Q: What does DFT-LDA give for a sheet of PbS?
A: The hole mass (harmonic mean over directions) is 0.160 m_e and the mean in-plane Young's modulus of the sheet is 57.95 N/m.

Task: estimate the MACE-MPA-0 (machine-learned potential) result for orthorhombic Ni₂GeSi in Pmc2₁ (-1.2% (001) biaxial strain).
Answer: volume 12.7 Å³/atom

Q: What does DFT (PBE) give for B2 LiMg in Pm-3m?
A: The bulk modulus is 26 GPa.

Task: estimate the WC result for TlInS₂-III in P6₃/mmc (+2% (11-20) biaxial strain).
Answer: energy relative to the unstrained cell 5.468 meV/atom and mean in-plane stress, positive in tension 1.813 GPa

Q: What does HSE06 hybrid DFT give for Ga3Sc2InN6 in P3m1?
A: The computed smallest direct gap is 2.105 eV.

Task: estimate the AM05 result for MnPtAgGe in F-43m.
Answer: density of states within about 0.2 eV of the Fermi level 0.359 states/eV per atom, mean Fermi velocity 5.674 10⁵ m/s, spin polarisation near the Fermi level 1.52 % and largest spin moment on one atom 3.748 μB

Q: What does DFT (PBEsol) give for monoclinic KH₂PO₃S in Cm (+0.5% (010) biaxial strain)?
A: The lattice constant a is 6.522 Å, the lattice constant b is 6.237 Å, the lattice constant c is 5.936 Å, the density is 2.218 g/cm³, the mean distance to the nearest neighbour is 1.505 Å and the shortest distance from P to its first shell of neighbours is 1.555 Å.
Experimentally, KH2PO3S (Cm) has a = 6.549, b = 6.317, c = 5.894 Å (293 K, X-ray diffraction, on the paper's own axes).

Task: estimate the rev-vdW-DF2 result for tetragonal Fe₂PCl in P4mm (under uniaxial strain of -2% in the [110] direction).
Answer: lattice constant a 3.403 Å, lattice constant c 5.714 Å, density 4.470 g/cm³, mean distance to the nearest neighbour 2.313 Å, shortest distance from P to its first shell of neighbours 2.284 Å and longest distance from P to its first shell of neighbours 2.284 Å

Q: What does DFT (PBEsol) give for cubic scandium indium nitride ScInN₂ in Fd-3m?
A: The static dielectric constant is 43.7.

Task: estimate the DFT-LDA result for Ni3Au in R-3m.
Answer: net magnetic moment 0.43 μB/atom
Experiment gives Ni0.75Au0.25 (alloy, Fm-3m) a saturation moment per atom of 0.32 μB (quenched solid solution, from saturation magnetisation extrapolated to 0 K).

Task: estimate the DFT (PBE) result for orthorhombic niobium molybdenum nitride Nb₅MoN₆ in Amm2 (under uniaxial strain of +2% in the [010] direction).
Answer: longest distance from Nb to its first shell of neighbours 2.242 Å and mean transverse strain -0.480 %

Task: estimate the PW91 result for orthorhombic AlBAs₂ in Pmma (remark: doubtful).
Answer: density of states within about 0.2 eV of the Fermi level 0.045 states/eV per atom

Q: What does DFT (PBEsol) give for Pb2HfTiO6 in P4mm?
A: The hole mass (harmonic mean over directions) is 0.524 m_e, the shear modulus (Hill average) is 49.44 GPa, the Young's modulus (Hill average) is 130.9 GPa, the elastic constant C11 is 260.0 GPa and the elastic constant C12 is 87.05 GPa.

Q: What does MACE-MPA-0+D3(BJ) (machine-learned potential) give for rhombohedral magnesium scandium gallium oxide MgScGaO₄ in R3m (under uniaxial strain of +1% in the [0001] direction)?
A: The energy relative to the unstrained cell is 0.627 meV/atom and the uniaxial stress, positive in tension is 1.774 GPa.

Q: What does DFT (PBE) give for wurtzite GaAs?
A: The shear modulus (Hill average) is 38.85 GPa, the Young's modulus (Hill average) is 96.25 GPa, the energy relative to the zinc blende structure is 12.22 meV/atom, the Poisson's ratio (Hill average) is 0.239, the Vickers hardness (empirical estimate) is 5.867 GPa and the longitudinal speed of sound in a polycrystal is 4.755 km/s.
Experiment gives GaAs (F-43m) a shear modulus of 46.6 GPa, a Young's modulus of 117 GPa, a Poisson's ratio of 0.24, a Knoop hardness of 7.35 GPa (Knoop microindentation) and a longitudinal speed of sound of 5.24 km/s.

Q: What does DFT (PBE) give for rhombohedral tungsten manganese carbide W₃Mn₂C in R32?
A: The largest spin moment on one atom is 2.480 μB.

Task: estimate the PET-OMAD-S (machine-learned potential) result for CsSnBrI₂ perovskite in P4/mmm ((001) biaxial strain, ε∥ = +1.5%, ε⊥ = 0).
Answer: energy relative to the unstrained cell 2.665 meV/atom and mean in-plane stress, positive in tension 0.628 GPa

Q: What does DFT (PBEsol) give for tetragonal cobalt ruthenium palladium silicide Co₂RuPd₂Si₅ in P4mm?
A: The computed band gap is 0.00 eV.

Task: estimate the DFT (PBE) result for B2 NiZn.
Answer: density 8.498 g/cm³, mean distance to the nearest neighbour 2.507 Å, lattice constant a 2.894 Å and mean distance from the Ni site to its 8 nearest neighbours 2.507 Å
In the lab, it shows a = 2.92 Å (β, cP2).

Q: What does PET-OMat-S (machine-learned potential) give for trigonal La₂Au₂GeIn in P3m1 (+3% uniaxial deformation along [1-100], cell otherwise fixed)?
A: The energy relative to the unstrained cell is 7.225 meV/atom and the uniaxial stress, positive in tension is 2.980 GPa.

Q: What does DFT (PBEsol) give for CaZnAsF in P-6m2 (at 6 GPa)?
A: The volume is 22.0 Å³/atom.

Task: estimate the DFT (PBE) result for a 2D sheet of SnSeTe (remark: doubtful).
Answer: work function 5.15 eV

Task: estimate the DFT (PBE) result for hexagonal hafnium chromium aluminum carbide HfCrAlC in P6₃mc.
Answer: density 8.081 g/cm³, mean distance to the nearest neighbour 2.243 Å, lattice constant a 3.069 Å, lattice constant c 13.58 Å and mean distance from the Hf site to its 3 nearest neighbours 2.245 Å

Task: estimate the GFN1-xTB (tight binding) result for GaAlAs2 in Cm.
Answer: volume 22.8 Å³/atom

Task: estimate the PBE+D3 result for rhombohedral In₂Ga₃PAs₄ in R3m.
Answer: elastic constant C44 29.98 GPa, Poisson's ratio (Hill average) 0.264, Vickers hardness (empirical estimate) 5.101 GPa, longitudinal speed of sound in a polycrystal 4.545 km/s, transverse speed of sound in a polycrystal 2.575 km/s and elastic Debye temperature 291.2 K

Q: What does MACE-MPA-0+D3(BJ) (machine-learned potential) give for alpha-quartz SiO₂?
A: The formation energy is -3.00 eV/atom.
Experiment gives SiO2 (P3121) a formation enthalpy of -910.7 kJ/mol, or -3.146 eV/atom (alpha quartz, single crystal, 298.15 K).

Q: What does HSE06@PBE give for Y2O3 in P-421c (+1.6% biaxial strain in the (110) plane)?
A: The computed band gap is 4.88 eV.
When unstrained Y2O3 (Ia-3) is measured, the band gap is 5.6 eV (approximate).

Task: estimate the DFT (PBEsol) result for monoclinic GeSi₃O₈ in C2 (at 16 gigapascals).
Answer: longest distance from Si to its first shell of neighbours 1.623 Å and change in volume -31.31 %

Task: estimate the DFT (PBEsol) result for hexagonal zinc telluride ZnTe in P6₃mc (under uniaxial strain of +0.5% in the [0001] direction).
Answer: mean transverse strain -0.113 %

Task: estimate the DFT-LDA result for In2BrI in Cm (+2% biaxial strain in the (001) plane).
Answer: lattice constant a 15.42 Å, lattice constant b 4.637 Å, lattice constant c 12.82 Å, density 5.738 g/cm³, mean distance to the nearest neighbour 3.073 Å and shortest distance from Br to its first shell of neighbours 2.975 Å

Task: estimate the DFT (PBE) result for monoclinic CdHgIn₂Al₂O₈ in Pm.
Answer: shortest distance from In to its first shell of neighbours 2.181 Å and longest distance from In to its first shell of neighbours 2.249 Å

Task: estimate the DFT (PBEsol) result for orthorhombic gallium aluminum arsenide Ga₂AlAs₃ in Imm2 (-2% (001) biaxial strain).
Answer: longest distance from Al to its first shell of neighbours 2.442 Å and strain normal to the (001) plane 1.860 %